Computed values

formula; space group; system; method; atomic volume [Å³/atom]; observed
VOCl; Pmmn; biaxial ε∥ = +2.25%, (001) plane; r2SCAN+D3(BJ); 17; unstrained VOCl (Pmmn): volume 16.44 Å³/atom (diffraction)
TiS; P63/mmc; -; PBE; 15; volume 15.18 Å³/atom (diffraction)
BaSrOSe; P4/mmm; -; PBE; 28; -
AlB3N4; R3m; at 1.5 GPa; PBE; 7; -
Sb2FeGaO6; R3; -; PBEsol; 12; -
TiPt3Si3Ge; Pm; -1% uniaxial strain parallel to [010]; MACE-MPA-0 (machine-learned potential); 16; -
Ti-W compound TiW; Cmmm; biaxial ε∥ = +1%, (010) plane; EAM (force field); 17; -
Ge3C2; Imm2; external pressure of 4 GPa; rev-vdW-DF2; 14; -
gold hafnium sulfide (Au4HfS4); I-42m; -; PBE; 23; -
w-AlN; -; +0.8% uniaxial strain parallel to [11-20]; PBE; 11; unstrained AlN (P63mc): volume 10.43 Å³/atom (diffraction)
yttrium lutetium oxide (YLuO3); R-3c; -; PBEsol; 14; -
Li-Mg compound LiMg; P-6m2; -; PET-OMat-S (machine-learned potential); 21; -
indium gallium aluminum antimonide (In2GaAlSb4); Pmm2; biaxial ε∥ = +2%, (001) plane; PBEsol+D3; 32; -
Cd4ZnS2Se3; Imm2; -; Stillinger-Weber (force field); 25; -
RuCrCN; P63mc; external pressure of 2.5 GPa; PBEsol; 9; -
Pd2NiGa; Pmm2; -; LDA; 13; -
FeMnB2; I-4m2; -; PBEsol; 8; -
Ti4NbN5; C2/m; +2% biaxial strain in the (010) plane; r2SCAN; 10; -
Ni2GeSi; Pmn21; biaxial ε∥ = +1%, (001) plane; PBEsol; 13; -
SiZrO4; R-3m; -; PBE; 10; SiZrO4 (I41/amd): volume 10.94 Å³/atom (diffraction)
TaSbS5; I4mm; -; WC; 32; -
magnesium zinc oxide (MgZn3O4); P3m1; -; PBEsol; 12; -
Ca2Cd3Si; R-3m; -; PBE; 24; -
cubic AlLaO3; -; -; r2SCAN; 11; volume 11.08 Å³/atom (diffraction)
GaAlInB5N8; Pm; biaxial ε∥ = -0.75%, (001) plane; PET-OMAD-S (machine-learned potential); 8; -
PbSiC2; P3m1; -; PBE+D3(BJ); 14; -
zirconium titanium oxide (ZrTi3O8); I-42m; -; PBEsol; 10; -
niobium vanadium oxide (NbV3O8); Cm; ferromagnetic (010) sheets with alternating magnetization; PBEsol; 12; -
BaZrSe3; P63/mmc; -; PET-MAD-S 1.6 (machine-learned potential); 29; -
AlB2N3; P-6m2; external pressure of 4 GPa; PBE+D3(BJ); 9; -
SiGe; R-3m; -; LDA; 21; -
titanium niobium vanadium nitride (Ti2Nb2VN5); I4mm; biaxial ε∥ = -2%, (100) plane; PET-OMat-S (machine-learned potential); 10; -